Crystal & Space group & System & Theory & Result & experimental value \\
\hline
trigonal Mg$_{3}$Pd$_{4}$Al$_{2}$ intermetallic & No. 164 & - & PET-MAD-S 1.6 (machine-learned potential) & volume 15.4 Å³ per atom & - \\
tetragonal cerium disilicide (CeSi$_{2}$) & No. 141 & - & HSE & volume 19.1 Å³ per atom & - \\
orthorhombic Nb$_{7}$W$_{5}$ intermetallic & No. 65 & - & GGA-PBEsol & volume 16.6 Å³ per atom & - \\
cubic TiTaWCo intermetallic & No. 216 & - & rSCAN & calculated band gap 0.00 eV & - \\
monoclinic Se$_{3}$Te$_{2}$ & No. 9 & +2.4% (001) biaxial strain & DD-r²SCANH & calculated band gap 1.50 eV & Te0.4Se0.6 (alloy, P3121): band gap 1.25 eV (film, transmittance and reflectance) \\
rhombohedral SrMg$_{2}$As$_{2}$O$_{8}$ & No. 148 & - & r²SCAN & calculated band gap 4.26 eV & - \\
cubic TiTaFePt intermetallic & No. 216 & - & LDA & formation energy -0.38 eV per atom & - \\
cubic Ta$_{6}$PdGa intermetallic & No. 200 & - & PET-OMat-S (machine-learned potential) & formation energy -0.14 eV per atom & - \\